crystal	space group	case	method	remark	E_f [eV per atom]	experiment
monoclinic MoWCrO9	P2/m, #10	-	DFT (PBE)	-	-1.71	-
orthorhombic ordered Si0.5Ge0.5OS	Cmmm, #65	-	MACE-MPA-0 (machine-learned potential)	-	-0.98	-
orthorhombic ordered AlP0.5As0.5	Pmn2_1, #31	-	PET-OMat-S+D3(BJ) (machine-learned potential)	-	-0.49	-
orthorhombic TiVTa2Si4	Pmm2, #25	-	r2SCAN meta-GGA	-	-0.32	-
hexagonal TiSiC2	P6_3mc, #186	-	DFT-LDA	-	-0.07	-
Na2LiTe3	Cmcm	-	PET-MAD-S 1.6 (machine-learned potential)	-	-0.83	-
tetragonal Ag2FBr	P4/nmm, #129	-	PET-MAD-S 1.6 (machine-learned potential)	-	-0.83	-
tetragonal ordered AlP0.8As0.2	I-4, #82	-	r2SCAN meta-GGA	-	-0.72	-
tetragonal ordered Sc0.5Al0.5N	P4/mmm, #123	-	DFT (PBE)	-	-1.39	-
trigonal ordered SnS1.75Se0.25	P3m1, #156	-	PBE+D3(BJ)	-	-0.50	-
rhombohedral AuCoSi2As2	R3m, #160	-	MACE-MPA-0 (machine-learned potential)	-	0.03	-
tetragonal PbSrH4	P4/nmm, #129	-	rev-vdW-DF2	-	-0.16	-
Hg4Se3Te	P3m1	-	SevenNet-l3i5 (machine-learned potential)	-	-0.19	-
rhombohedral AlScLuLaO6	R3, #146	-	DFT-LDA	doubtful: it includes the strain energy of another functional's geometry	-3.58	-
monoclinic AlGa5P4As2	Cm, #8	-	DFT (PBEsol)	-	-0.39	-
orthorhombic Ti2SrPbO6	Amm2, #38	-	DFT (PBE)	-	-2.74	-
Co3Ni3Cd2C2	Pmmm	-	MACE-MPA-0 (machine-learned potential)	-	0.10	-
orthorhombic FeMgPb2O4	Pmmm, #47	-	DFT (PBEsol)	-	-1.29	-
tetragonal sodium lanthanum sulfide (NaLaS2)	I4_1/amd, #141	initial space group I41/amd	DFT (PBEsol)	-	-1.86	-
monoclinic silicon carbide (SiC)	C2, #5	-	rSCAN	doubtful: it includes the strain energy of another functional's geometry	0.46	SiC (β, cubic, F-43m): formation enthalpy = -65.3 kJ/mol (298 K)
monoclinic Ge2BiSbSe5	Cm, #8	-	DFT (PBEsol)	-	-0.24	-
Ni5Se8	C2/m	-	DFT (PBE)	-	-0.28	-
L12 FePd3	Pm-3m, #221	-	MACE-MPA-0 (machine-learned potential)	-	-0.10	formation enthalpy = -0.1658 eV/atom (high-temperature direct synthesis calorimetry)
monoclinic ordered PdNiSi0.5Ge1.5	Pm, #6	-	DFT (PBEsol)	-	-0.46	-
monoclinic NbTa2C3	C2/m, #12	-	SevenNet-l3i5 (machine-learned potential)	-	-0.60	-
Hg2Cd2SeTe3	Pmmm	-	r²SCAN+rVV10	doubtful: it includes the strain energy of another functional's geometry	-0.25	-
orthorhombic Ti2ZrTaSi4	Pmmm, #47	-	DFT (PBEsol)	-	-0.51	-
NaGaSeTe	R3m	-	DFT-LDA	-	-0.18	-
monoclinic TaHfSiGe	Pm, #6	-	MACE-MPA-0 (machine-learned potential)	-	-0.48	-
orthorhombic VZrHf2N4	Pmm2, #25	-	MACE-MPA-0 (machine-learned potential)	-	-1.59	-
orthorhombic ordered W0.5Mo0.5GeSi	Amm2, #38	-	DFT (PBEsol)	doubtful: it includes the strain energy of another functional's geometry	-0.30	-
tetragonal ordered CsCl0.5Br0.5	P4/mmm, #123	-	DFT (PBE)	-	-1.91	-